With r2SCAN, we obtain for Sc2TiO5 in Amm2 a high-frequency dielectric constant ε_∞ of 4.40, a minimum optical phonon frequency at q = 0 of 118 cm^-1, a highest zone-centre phonon wavenumber with the longitudinal-optical (LO) correction of 859 cm^-1 and an average frequency of the IR-active modes of 250 cm^-1. With r2SCAN, we obtain for calcite-type ScBO3 in R-3c an a-axis lattice thermal conductivity at 300 K (r2SCAN, phonon BTE) of 18.33 W/(m·K), a κ_lat,b (300 K, BTE, r2SCAN) of 18.33 W/(m·K), a r2SCAN BTE lattice thermal conductivity along c at 300 K of 17.16 W/(m·K), a phonon MFP at 50% of cumulative κ_L at 300 K from the Boltzmann transport equation with r2SCAN of 32.7 nm, an average lattice thermal conductivity κ_L at 300 K without isotope scattering (Boltzmann transport equation, r2SCAN) of 18.13 W/(m·K) and a 4ph scattering rate Γ_4ph normalised by the total rate for heat-carrying modes at 300 K (BTE with r2SCAN force constants) of 4.8 %. As measured, it has a thermal conductivity of 23 W/(m K) (along c, 300 K, absolute steady-state longitudinal heat flow). Calculations on PbSiO3 in R-3 with AMSET without the carriers' screening of phonons (r²SCAN's bands fitted to HSE06's, with spin-orbit coupling) yield a ratio of POP to total scattering rate for electrons in the pristine crystal at T = 900 K of 83 %, a ratio of the maximum n-type power factor along the best axis to the worst-axis power factor at the same carrier concentration (AMSET, 900 K) of 2.6, a (S²σ)_max along the best-performing axis (n-type, T = 900 K, AMSET) of 8.3 μW/(cm K²), an electrical conductivity at an electron concentration of 10¹⁹ cm⁻³ and 900 K (AMSET) of 4 S/cm and a μ_n from AMSET at 900 K and 10¹⁹ electrons/cm³ of 3 cm² V⁻¹ s⁻¹. Calculations on ZnBeTe2 in P-4m2 (gap: HSE06, wavelength: 589, thickness: 500) with r²SCAN with spin-orbit coupling, by independent particles and with the shift to HSE06's gap, where absorption reaches 1 per μm (remark: by direct transitions alone, 0.66 eV above the indirect gap) yield a photon energy at which the absorption coefficient reaches 1 μm⁻¹ with spin-orbit coupling of 2.89 eV. With r2SCAN, we obtain for Ta2V3Ge in P63/mmc a mass density of 10.90 g/cm^3, a formation energy with respect to competing phases of 18 meV/atom, a cohesive energy E_c of 5.92 eV atom⁻¹ and a total density of states (TDOS) at E_F of 1.14 per eV per atom. Calculations on Zr3Ga5 in Cmcm with r2SCAN yield a calculated electronic band gap of 0.0 eV. Calculations on Sr3Cr2S6 in R-3c with r2SCAN yield a magnetic moment of 0.0 μB/atom. With r²SCAN+U, harmonic, we obtain for LiScGeO4 in Pnma (element: Li) a softest zone-centre optic mode frequency (r²SCAN+U, negative when imaginary) of 64 cm^-1, a highest Γ-point phonon frequency without LO-TO splitting (r2SCAN+U) of 853 cm^-1, a min ω_ph(q) over cell-doubling q (r2SCAN+U, < 0 if imaginary) of 52 cm^-1, a frequency of the most unstable phonon mode from r²SCAN+U (negative, or 0 if all modes are stable) of 0 cm^-1, a maximum phonon frequency ω_max calculated with r²SCAN+U of 868 cm^-1 and a r²SCAN+U mean phonon frequency ⟨ω⟩ of 384 cm^-1.